Calculated properties

- TaW2Mo (space group #12): DFT (r2SCAN) electron-phonon coupling constant λ 0.180, electron MFP at 300 K 25.81 nm
- ScAlGa (space group Cmcm), on the lattice of ScAlSi: DFT-PBEsol electron-phonon coupling constant λ 0.343, electron MFP at 300 K 6.726 nm
- IrGaAl2 (space group #63): DFT (r2SCAN) electron-phonon coupling constant λ 0.315, electron MFP at 300 K 8.643 nm
- LaCuGa (space group #44): DFT-PBEsol electron-phonon coupling constant λ 0.468, electron MFP at 300 K 3.908 nm
- Ti2MoZn (space group #225): DFT (r2SCAN) electron-phonon coupling constant λ 0.799, electron MFP at 300 K 2.881 nm
- NbMo2Al (space group Ama2), on the lattice of WMo2Al: DFT-PBEsol electron-phonon coupling constant λ 0.636, electron MFP at 300 K 2.361 nm
- YCuZn (space group #63): DFT (r2SCAN) electron-phonon coupling constant λ 0.443, electron MFP at 300 K 6.190 nm
- Nb2Ru2CN (space group #6), lattice parameters set to Mo2Ru2CN values: DFT (r2SCAN) electron-phonon coupling constant λ 0.814, electron MFP at 300 K 2.203 nm
- Rh7Sn (space group #225): DFT (r2SCAN) electron-phonon coupling constant λ 0.381, electron MFP at 300 K 6.206 nm
- Sr2InSi (space group #38): DFT-PBEsol (remark: doubtful) electron-phonon coupling constant λ 0.206, electron MFP at 300 K 7.070 nm
- W2PtPd3 (space group Pmm2), on the lattice of Nb2PtPd3: DFT-PBEsol electron-phonon coupling constant λ 0.465, electron MFP at 300 K 5.350 nm
- TiAgGa (space group #38): DFT-PBEsol electron-phonon coupling constant λ 0.552, electron MFP at 300 K 3.536 nm
- PdTeSe (space group Pmn21): DFT (r2SCAN) electron-phonon coupling constant λ 0.715, electron MFP at 300 K 3.946 nm
- Pt7Cu (space group #225): DFT (r2SCAN) electron-phonon coupling constant λ 0.475, electron MFP at 300 K 6.419 nm
- NbO (space group Pm-3m): DFT (r2SCAN) electron-phonon coupling constant λ 0.519, electron MFP at 300 K 8.144 nm
- TaGeSi (space group #15): DFT-PBEsol electron-phonon coupling constant λ 0.474, electron MFP at 300 K 6.373 nm
- Zr2AuAg (space group #25), lattice parameters set to Zr2AuZn values: DFT-PBEsol electron-phonon coupling constant λ 0.713, electron MFP at 300 K 2.892 nm
- HfTaTi2N4 (space group Pmm2), on the lattice of HfZrTi2N4: DFT-PBEsol electron-phonon coupling constant λ 0.473, electron MFP at 300 K 5.177 nm
- CaNiAg (space group #74): DFT (r2SCAN) electron-phonon coupling constant λ 0.210, electron MFP at 300 K 10.40 nm
- ordered W0.5Mo0.5 (space group #227): DFT (r2SCAN) electron-phonon coupling constant λ 0.311, electron MFP at 300 K 14.86 nm
- TiVMoIr (space group #216): DFT (r2SCAN) electron-phonon coupling constant λ 0.154, electron MFP at 300 K 18.70 nm
- ordered Ta0.5Nb0.5W (space group #12), lattice parameters set to TaW2Mo values: DFT-PBEsol electron-phonon coupling constant λ 0.280, electron MFP at 300 K 15.62 nm
- HfTa2NbC4 (space group Pmm2), on the lattice of HfTa2VC4: DFT-PBEsol electron-phonon coupling constant λ 0.606, electron MFP at 300 K 5.881 nm
- Cu2Au (space group #71), lattice parameters set to Pd2Au values: DFT-PBEsol electron-phonon coupling constant λ 0.254, electron MFP at 300 K 18.91 nm
- RuCuP (space group #216), lattice parameters set to RuPdP values: DFT (r2SCAN) electron-phonon coupling constant λ 0.513, electron MFP at 300 K 4.973 nm
- YAgCuIn (space group #216), lattice parameters set to ScAgCuIn values: DFT (r2SCAN) electron-phonon coupling constant λ 0.279, electron MFP at 300 K 11.47 nm
- ordered YIn0.5Ga0.5 (space group #38): DFT (r2SCAN) electron-phonon coupling constant λ 0.408, electron MFP at 300 K 3.943 nm
- ScIr2In (space group #225), lattice parameters set to ScNi2In values: DFT (r2SCAN) electron-phonon coupling constant λ 0.041, electron MFP at 300 K 87.18 nm
- CoCuIn3 (space group #156), (11-20) biaxial strain, ε = +2%: DFT (r2SCAN) electron-phonon coupling constant λ 0.166, electron MFP at 300 K 15.70 nm
- AgAl3 (space group #15): DFT-PBEsol electron-phonon coupling constant λ 0.467, electron MFP at 300 K 11.35 nm
- LaIr (space group #63): DFT (r2SCAN) (remark: doubtful) electron-phonon coupling constant λ 0.137, electron MFP at 300 K 17.97 nm
- A15 Nb3Sb, (110) biaxial strain, ε = +2.4%: DFT-PBEsol electron-phonon coupling constant λ 0.349, electron MFP at 300 K 5.094 nm; vs expt.: unstrained Nb3Sb (Pm-3n): electron–phonon coupling constant 0.3 (polycrystal, by McMillan's formula, McMillan equation)